HSE06 hybrid DFT gives monoclinic KCu3Te2 (space group C2/m, No. 12) a calculated minimum direct energy gap of 1.14 eV.

HSE06 hybrid DFT predicts that trigonal LiLuTe2 (space group P3m1, No. 156) has a calculated minimum direct energy gap of 3.13 eV.

HSE06 hybrid DFT predicts that InAsTe3 (space group P21/c) has a calculated minimum direct energy gap of 1.61 eV, a calculated energy gap including spin-orbit interaction of 1.41 eV, a mass density of 4.93 g/cm³ and a decomposition energy ΔEd (compound minus competing phases) of 100 meV per atom.

r2SCAN meta-GGA predicts that Cu2CdSn3S8 (space group R-3m) (no spin) has a calculated minimum direct energy gap of 1.00 eV.

HSE06 hybrid DFT predicts that orthorhombic NbSiO4 (space group Pmmn, No. 59) has a calculated minimum direct energy gap of 2.48 eV, a mass density of 4.43 g/cm³ and a decomposition energy ΔEd (compound minus competing phases) of 101 meV per atom.

As measured, BaMoO4 (I41/a) has an optical gap of 4.5 eV (scheelite, powder, ball-milled 5 h at 500 rpm, crystallite size 24 nm, UV-Vis absorption), an optical gap of 4.3 eV (scheelite, powder, solid-state synthesis at 900 C, crystallite size 154 nm, UV-Vis absorption) and a density of 4.975 g/cm³ (298 K). HSE06 hybrid DFT predicts that scheelite-type BaMoO4 (space group I41/a) has a calculated minimum direct energy gap of 5.73 eV, a calculated energy gap including spin-orbit interaction of 5.72 eV, a mass density of 4.88 g/cm³ and a decomposition energy ΔEd (compound minus competing phases) of -145 meV per atom.

HSE06 hybrid DFT predicts that rhombohedral Sc3MoO6 (space group R-3, No. 148) has a calculated minimum direct energy gap of 3.05 eV, a calculated energy gap including spin-orbit interaction of 3.00 eV, a mass density of 4.55 g/cm³ and a decomposition energy ΔEd (compound minus competing phases) of 38 meV per atom.

HSE06 hybrid DFT predicts that rhombohedral Mg2ScSbO6 (space group R3, No. 146) has a calculated minimum direct energy gap of 5.79 eV and a calculated energy gap including spin-orbit interaction of 5.71 eV.

Measurements on Zn(OH)2 (P212121) find a density of 3.03 g/cm³. HSE06+D3 gives Zn(OH)2 (space group P212121) a calculated minimum direct energy gap of 4.94 eV, a mass density of 3.21 g/cm³ and a decomposition energy ΔEd (compound minus competing phases) of 11 meV per atom.

HSE06 hybrid DFT gives MgCdZn2Te4 (space group I-42m) a calculated minimum direct energy gap of 2.24 eV.

HSE06 hybrid DFT gives Cd2Zn2Te3Se (space group C2) a calculated minimum direct energy gap of 1.76 eV.

r2SCANh predicts that orthorhombic Ba2Nb2O7 (space group Cmcm, No. 63) has a calculated minimum direct energy gap of 3.78 eV, a calculated energy gap including spin-orbit interaction of 3.77 eV, a mass density of 5.93 g/cm³ and a decomposition energy ΔEd (compound minus competing phases) of 14 meV per atom.

r2SCAN+rVV10 predicts that ZnAlSbTe (space group R3m) has a calculated minimum direct energy gap of 1.63 eV.

HSE06 hybrid DFT gives triclinic SrGa2(SeO3)4 (space group P-1, No. 2) a calculated minimum direct energy gap of 5.72 eV and a calculated energy gap including spin-orbit interaction of 5.69 eV.

In the lab, Li2O2 (P63/mmc) shows an optical gap of 3.0 eV (powder, 295 K, UV/Vis diffuse reflectance). HSE06 hybrid DFT predicts that hexagonal Li2O2 (space group P6_3/mmc, No. 194) has a calculated minimum direct energy gap of 4.44 eV.

r2SCAN meta-GGA gives AsHS2 (space group Pna21) a calculated minimum direct energy gap of 3.02 eV.